Computed values

Crystal, Space group, Case, expt., Theory, V/N [Å^3/atom]
CrAs3O6, Ima2, -, -, r2SCAN+U, 14.1
K2Cr3SbO8, P21/c, -, -, r2SCAN+U, 14.1
SrCu2O2, I41/amd, -, -, r2SCANh, 14.6
RbAl2F6, R-3m, -, -, r2SCAN, 14.4
Ta6MnNi2, I4/mcm, spin polarization neglected, -, r2SCAN, 15.5
LiSrN2, Pnma, -, -, r2SCAN, 13.9
AcPtSb, F-43m, -, -, r2SCAN+rVV10, 28.6
diboron trioxide, Cc, -, B2O3 (P3121): volume 9.05 Å³/atom (diffraction), r2SCAN, 7.2
MgZr3, Pm-3m, -, -, r2SCAN, 22.5
VMoBr6, P-6, -, -, r2SCAN+rVV10, 26.2
LiBaLaWO6, P1, -, -, HSE06, 13.1
Na3(CO3)F, R-3c, -, -, r2SCAN, 11.2